Computed values

crystal & symmetry & system & method & volume [Å³/atom] & measured \\
\hline
CHf₈N & Fm3̄m, no. 225 & - & DFT-PBEsol & 18 & - \\
AlGa₂N₃ & P3m1, no. 156 & - & DFT-PBEsol & 11 & - \\
Sb₂SiZr & Amm2, no. 38 & - & PET-OMat-S (machine-learned potential) & 23 & - \\
GeMgO₈P₂ & C2/m, no. 12 & - & r2SCAN+rVV10 & 10 & - \\
AlB₂N₄Sc & Pm, no. 6 & - & DFT-r2SCAN & 9 & - \\
SeTe₂Ti & P2₁/m, no. 11 & - & HSE06+D3(BJ) & 23 & - \\
LaScNi2Sn2 & P-3m1 & - & DFT (LDA) & 20 & - \\
2H-AsGa & - & (112̄0) biaxial strain, ε = -1.5% & DFT-r2SCAN & 22 & unstrained AsGa (F-43m): volume = 22.59 Å³/atom (diffraction) \\
La₆MoO₁₂ & R3̄, no. 148 & (101̄0) biaxial strain, ε = +1.5% & DFT-r2SCAN & 16 & - \\
Cd₂MgSe₃ & P6₃mc, no. 186 & - & rSCAN & 28 & - \\
Ir₄Pt & I4/m, no. 87 & - & r2SCAN+SOC & 14 & - \\
SrZn2P4 & I4/mmm & - & DFT-r2SCAN & 21 & - \\